| compound | space group | case | theory | result | lab value |
|---|---|---|---|---|---|
| 1T-HfSe2 | P-3m1 | - | B3LYP | theoretical smallest direct gap 2.631 eV | smallest direct gap 2.02 eV (1T, reflectivity) |
| Cs₂SiF₆ | Fm3̄m, #225 | - | PET-MAD-S 1.6+D3(BJ) (machine-learned potential) | E_f -3.48 eV atom⁻¹ | formation enthalpy -2801 kJ/mol, or -3.226 eV/atom (298 K) |
| pyrochlore Ti₂Bi₂O₇ | - | - | LAK | theoretical VBM–CBM gap 3.22 eV | band gap 2.8 eV (pyrochlore, approximate) |
| TiN | - | (001) in-plane biaxial strain of +2.25%, no out-of-plane cell relaxation | PET-OMAD-S (machine-learned potential) | minimum optical phonon frequency ω_min at the Γ point (imaginary modes negative) 470.3 1/cm | - |
| Ga₂BSb₃ | P3m1, #156 | - | DFT-PBEsol | B0 63 GPa | - |
| ordered Hf₀.₅Ti₀.₅O₂ | P2₁/m, #11 | uniaxial [010] strain of +2.4% | SevenNet-l3i5+D3(BJ) (machine-learned potential) | E_strained − E_unstrained 2.827 meV/atom; uniaxial tensile stress (negative in compression) 3.428 GPa | - |
| NiCo₂Si₆ | P3̄m1, #164 | -3.6% biaxial strain parallel to (0001) | SevenNet-0 (machine-learned potential) | E_strained − E_unstrained 13.06 meV/atom; average in-plane stress (tensile positive) -4.466 GPa | - |
| NiRhAs | P4/nmm, #129 | - | PET-OMat-S (machine-learned potential) | E_f -0.38 eV atom⁻¹ | - |
| Ti₂SnBa₃O₉ | P4/mmm, #123 | - | DFT-PBEsol | E_f -2.95 eV atom⁻¹ | - |
| Ga₂InAsSb₂ | I4̄m2, #119 | uniaxial [100] strain of +0.5% | DFT (r2SCAN) | cell volume per atom 28.8 Å3/atom | - |
| SrSe | Fm3̄m, #225 | in the SrTe lattice | SevenNet-l3i5+D3(BJ) (machine-learned potential) | polycrystalline longitudinal elastic wave velocity vl 2.986 km/s; shear sound speed (polycrystalline) 1.896 km/s; Debye characteristic temperature from elastic data 187.5 K | - |
| WSSe | P6̄m2, #187 | (0001) in-plane biaxial strain of -3%, no out-of-plane cell relaxation | LDA+SOC | average electron effective mass 0.39 m0 | - |
| In2Al4NP5 | Cm | - | DFT (r2SCAN) | E_f -0.54 eV atom⁻¹ | - |
| trigonal Se | P3121 | +2% biaxial strain in the (0001) plane | rVV10 | cell volume per atom 27.5 Å3/atom | unstrained Se (P3221): volume 27.10 Å³/atom (diffraction) |
| Ni3Ru | R-3m | - | DFT-PBE | B0 218 GPa | - |
| Pd₂CoFe | I4̄m2, #119 | - | MACE-MPA-0 (machine-learned potential) | minimum optical phonon frequency ω_min at the Γ point (imaginary modes negative) 130.5 1/cm | - |
| SbSI | P2₁/m, #11 | uniaxial [100] strain of -1.5% | PBE+D3(BJ) | uniaxial tensile stress (negative in compression) -0.479 GPa | - |
| CaBi2SnO6 | R-3 | +1.5% biaxial strain in the (0001) plane, other dimensions held | PBE+D3(BJ) | E_strained − E_unstrained 4.930 meV/atom; average in-plane stress (tensile positive) 3.278 GPa | - |
| Sr5Cl2Br8 | P4/n | - | r²SCAN+rVV10 | E_f -2.71 eV atom⁻¹ | - |
| Zn₃Hg₃SeTe₅ | P3m1, #156 | +1.5% biaxial strain parallel to (0001) | Stillinger-Weber (force field) | cell volume per atom 30.3 Å3/atom | - |
| ordered Mg₀.₅Zn₀.₅Sn₂O₅ | Amm2, #38 | (001) in-plane biaxial strain of +2%, no out-of-plane cell relaxation | DFT-PBEsol | average electron effective mass 0.23 m0 | - |
| Ir₂MgSi | Fm3̄m, #225 | - | PET-OMat-S (machine-learned potential) | minimum optical phonon frequency ω_min at the Γ point (imaginary modes negative) 156.6 1/cm | - |
| ordered Si₀.₅Ge₀.₅ | Cm, #8 | -0.8% biaxial strain parallel to (001) | CHGNet 0.3.0 (machine-learned potential) | E_strained − E_unstrained 0.612 meV/atom; average in-plane stress (tensile positive) -0.566 GPa | - |
| Ta₄Ge₃ | C2/m, #12 | - | DFT-PBE | mass density 12.45 g/cm^3; mean nearest-neighbour distance 2.618 angstrom; length of lattice vector a 12.81 angstrom; cell parameter along the b axis 3.709 angstrom; unit-cell parameter c 5.535 angstrom; conventional unit-cell parameter β 107.2 deg | - |
| TiSnSr₂O₆ | I4/m, #87 | - | DFT-PBE | cell volume per atom 13.0 Å3/atom | - |
| SnCl₄ | P2/c, #13 | - | DFT (LDA) | theoretical smallest direct gap 2.109 eV | - |
| ordered Sc₀.₅In₀.₅N | P4/mmm, #123 | - | DFT (LDA) | minimum optical phonon frequency ω_min at the Γ point (imaginary modes negative) 156.6 1/cm | - |
| Ga₃PAs₂ | Imm2, #44 | - | PET-MAD-S 1.6 (machine-learned potential) | cell volume per atom 21.9 Å3/atom | - |
| PtIr3 | P2/m | - | MACE-MPA-0 (machine-learned potential) | cell volume per atom 15.2 Å3/atom | - |
| ordered YIn₁.₅Ga₀.₅N₃ | Cm, #8 | - | DFT (r2SCAN) | mh* (harmonic average over directions) 1.512 m0 | - |
| ordered ZnS₀.₅Se₀.₅ | P3m1, #156 | - | DFT-PBE | E_f -0.79 eV atom⁻¹ | - |
| collapsed tetragonal Fe₂CaAs₂ | - | - | TPSS | theoretical VBM–CBM gap 0.00 eV | - |